Calculated properties

r²SCAN gives Ce4Co3Ir7B4 (cerium cobalt iridium boride) (#166) an average volume per atom of 14.4 Å³/atom.
r²SCAN gives BaMg2F6 (barium magnesium fluoride) (#123) an average volume per atom of 14.4 Å³/atom.
r²SCAN+rVV10 predicts that MnCrO3 (P-1) has a computed minimum direct band gap of 1.19 eV.
r²SCAN+rVV10 gives Sb2O3 (Pccn) an average volume per atom of 16.3 Å³/atom. Measurements on it find a volume of 16.50 Å³/atom (diffraction).
GGA-PBE predicts that LaMgSb (I4/mmm) has a total magnetic moment per atom of 0.00 μ_B/atom.
r²SCAN gives ZnWO4 (zinc tungsten oxide) (#13) a density of 7.91 g/cm³, a decomposition energy ΔEd (compound minus competing phases) of -54 meV atom⁻¹ and an atomization energy per atom of 5.61 eV/atom. In the lab, it shows a density of 7.872 g/cm³ (sanmartinite, X-ray density).
r²SCAN gives CeCuNTe (#129) a density of 7.41 g/cm³, a decomposition energy ΔEd (compound minus competing phases) of -4 meV atom⁻¹ and an atomization energy per atom of 4.88 eV/atom.
r²SCAN+U gives CoMn2HF5 (#10) a computed bandgap energy of 2.34 eV.
r²SCAN predicts that Ca2(CN2)F2 (#164) has a total magnetic moment per atom of 0.00 μ_B/atom.
r²SCANh gives IrO2 (P42/mnm) an average volume per atom of 10.6 Å³/atom. Measurements on IrO2 (P42/mnm) find a volume of 10.68 Å³/atom (diffraction).
r²SCAN predicts that MnAsO4 (manganese(III) arsenate) (#109) has a density of 5.47 g/cm³, an atomization energy per atom of 4.49 eV/atom and a DOS at the Fermi level of 0.135 per eV per atom.
r²SCAN+D4 gives Lu(OH)3 (lutetium trihydroxide) (#173) a density of 5.67 g/cm³.